We ran HSE06 on a Cu-for-Au substitution (CuAu) in HfAuIn intermetallic (space group Cmcm) (1 in 10) (remark: doubtful: it includes the strain energy of another functional's geometry) and found that its substitution energy is 0.8 eV.
When the (110) facet of vanadium phosphide VP (space group I4₁md) (13.3 Å film) is calculated with r2SCAN+rVV10, the theoretical energy band gap is 0.0 eV.
When Hf4C2AsS (space group P-6m2) is calculated with r2SCAN, the density of states N(E) averaged over approximately E_F ± 0.2 eV is 0.330 states/eV per atom.
When a Ru-for-Fe substitution (RuFe) in calcium iron germanide CaFe₆Ge₆ (space group P6/mmm) (1 in 18) is calculated with MACE-MPA-0 (machine-learned potential), the substitution energy is -0.2 eV.
When the (100) facet of hafnium tungsten iridium oxide Hf₂WIrO₈ (space group Cmm2) (10.2 Å film) is calculated with HSE06 (remark: doubtful: the run may have ended in a false, metastable or unconverged electronic or spin state), the theoretical energy band gap is 0.0 eV.
When NaNbO3 (Pmc21) is measured, a = 7.864, b = 5.631, c = 5.548 Å (diffraction, on the paper's own axes). We ran r2SCAN on NaNbO₃ (phase Q) and found that its length of lattice vector a is 7.731 Å, its length of lattice vector b is 5.498 Å and its lattice parameter c is 5.572 Å.
When the (100) facet of AsRuSe (space group P2₁) (11.2 Å film) is calculated with r2SCAN, the theoretical lowest direct bandgap is 0.354 eV.
When the (110) facet of NbFeIrAl intermetallic (space group F4̄3m) (4.3 Å film) is calculated with optPBE-vdW, the density of states N(E) averaged over approximately E_F ± 0.2 eV is 1.041 states/eV per atom, the spin polarisation near the Fermi level is -12.45 % and the max. atomic spin moment m_s is 1.718 Bohr magnetons.
We ran PBEsol on a Ni-for-Zr substitution (NiZr) in zirconium silicide Zr₂Si (space group I4/mcm) (1 in 16) and found that its density of states N(E) averaged over approximately E_F ± 0.4 eV is 0.685 states/eV per atom.
We ran r2SCAN on a Ru-for-Ni substitution (RuNi) (site 4 of 5) in NbNi₁₄Zn intermetallic (space group P4/mmm) (1 in 28) and found that its density of states N(E) averaged over approximately E_F ± 0.4 eV is 0.982 states/eV per atom, its spin polarisation near the Fermi level is -65.96 %, its total spin magnetic moment of the cell is 15.42 Bohr magnetons and its max. atomic spin moment m_s is 0.983 Bohr magnetons.
We ran HSE06 on a neutral vacancy on the Hf sublattice (VHf) in HfIr₂In intermetallic (space group I4/mmm) (32-atom cell) and found that its density of states N(E) averaged over approximately E_F ± 0.4 eV is 0.269 states/eV per atom.
When the (112̄0) facet of As₂Ge₂KNa (space group P3m1) (5.7 Å film) is calculated with PET-OMAD-S (machine-learned potential), the surface formation energy is 0.4 J/m2.
We ran SCAN on an Au-for-P substitution (AuP) in Mg₂N₃P (space group Cmc2₁) (1 in 6) and found that its total spin magnetic moment of the cell is 2 Bohr magnetons and its max. atomic spin moment m_s is 0.464 Bohr magnetons.
When a W-for-In substitution (WIn) in thortveitite-type Ge₂In₂O₇ (space group C2/m) (1 in 6) is calculated with r2SCAN, the substitution energy is 2.0 eV.
When ordered HfTe₁.₅Se₀.₅ (space group Pm) is calculated with rev-vdW-DF2, the theoretical energy band gap is 0.0 eV.
When the barium strontium tantalum nitride Ba₅SrTa₂N₆ (space group Amm2) is calculated with HSE06, the average volume per atom is 23 A^3/atom.
We ran HSE06 on La3PSe2 (space group C2/m) (remark: doubtful: it includes the strain energy of another functional's geometry) and found that its E_form is -2.1 eV atom⁻¹.
When a neutral vacancy on the O sublattice (VO) in barium bismuth oxide Ba₅Bi₃O (space group Fmmm) (36-atom cell, from the pure elements) is calculated with vdW-DF2 (remark: doubtful: it includes the strain energy of another functional's geometry), the formation energy E_f is 5.6 eV.
We ran rev-vdW-DF2 on Zr substituting for Nb in Nb2Ge (space group I4/mcm) (1 in 16) and found that its density of states N(E) averaged over approximately E_F ± 0.4 eV is 0.719 states/eV per atom.
When a neutral Y vacancy (next to 8 Mg and 6 Y) in Mg2Y3Sc (space group P4/mmm) (54-atom cell) is calculated with r2SCAN, the density of states N(E) averaged over approximately E_F ± 0.4 eV is 1.259 states/eV per atom.
We ran HSE06 on the (112̄0) facet of ScAgGa intermetallic (space group P6₃/mmc) (8.9 Å film) and found that its density of states N(E) averaged over approximately E_F ± 0.2 eV is 0.503 states/eV per atom.
When the (100) facet of indium gallium nitride InGa₅N₆ (space group C2) (4.9 Å film) is calculated with r2SCAN, the theoretical energy band gap is 1.4 eV.
When neutral antisite Te on the Cu sublattice (TeCu) (site 2 of 3) in copper niobium tungsten telluride Cu₆NbWTe₈ (space group P4̄m2) (32-atom cell, from the pure elements) is calculated with HSE06 (remark: doubtful: it includes the strain energy of another functional's geometry), the formation energy E_f is 2.6 eV.
We ran HSE12 on the (101̄0) facet of RuCoCu intermetallic (space group P3̄m1) (8.9 Å film) (remark: doubtful: it includes the strain energy of another functional's geometry) and found that its surface formation energy is 2.1 J/m2.